Computed values

[GW (G₀W₀@PBE)] α-aluminum hydride, +2% uniaxial deformation along [0001]: computed band gap = 4.06 eV [experimental value: unstrained AlH3 (R-3c): optical gap = 3.72 eV (powder, UV-vis diffuse reflectance absorption edge)]
[HSEsol] Cl2 H4 Mg1 O2 (space group C2/m, monoclinic), keeping the H₄FeO₂Cl₂ lattice: computed band gap = 6.60 eV